DFT results

1. KNbO3/KTaO3 heterojunction grown on KTaO3(001): a dielectric-dependent hybrid + SOC hole barrier from the first layer into the second 0.210 eV, computed first layer's gap 2.90 eV, computed second layer's gap 3.78 eV
2. Pm-3m CoAl(100) on Cmc21 SrBi2Ta2O9(100): r2SCAN+rVV10 with HSE06 band edges (remark: this method failed a lab check: a barrier's change between two metals on one substrate) electron barrier 0.707 eV, hole barrier 3.03 eV
3. cubic Cs2PbCl6(111) on rhombohedral Sb2Te3(0001): r2SCAN+rVV10 work of separation 0.221 J/m², shortest distance across 3.75 Å, interface dipole 0.638 eV
4. L21 Co2FeGa: DFT-r2SCAN volume 11 Å³/atom [measured: volume 11.80 Å³/atom (diffraction)]
5. cubic BP(110) on skutterudite CoSb3(110): r2SCAN+rVV10 shortest distance across 2.12 Å
6. cubic SrO(100)/orthorhombic AlInN2(110) [wurtzite (10-10)] stack, coincidence cell 2: r2SCAN+rVV10 with HSE06 band edges valence offset (film less substrate) -1.14 eV, conduction offset (film less substrate) 1.12 eV
7. cubic YB6(110) deposited on orthorhombic Si2CN4(100): r2SCAN+rVV10 with HSE06 band edges (remark: this method failed a lab check: a barrier's change between two metals on one substrate) electron barrier 2.97 eV, hole barrier 2.80 eV
8. Ag(100)/MoSi2N4 monolayer: r2SCAN+rVV10 unrelaxed work of separation 0.434 J/m², spacing 3.08 Å, work function of the contact 4.29 eV, change of vacuum level on adding the sheet -0.685 eV
9. vertical MgCl2/GeH heterostructure of monolayers: r2SCAN+rVV10 with HSE06 band edges (remark: this method failed a lab check: barrier for holes) hole barrier from the lower sheet into the upper 4.09 eV
10. CaHg3(30-31) surface in P63/mmc: DFT-r2SCAN surface energy 0.6 J/m2
11. monolayer MoTe2 on Sb(01-12): r2SCAN+rVV10 unrelaxed work of separation 0.387 J/m², spacing 3.46 Å, work function of the contact 4.25 eV, change of vacuum level on adding the sheet 0.0591 eV
12. HfO2 with a W3Ti overlayer: DFT-r2SCAN (remark: a learned potential made the glass) work function of the parted electrode 3.82 eV, unrelaxed work of separation 3.46 J/m²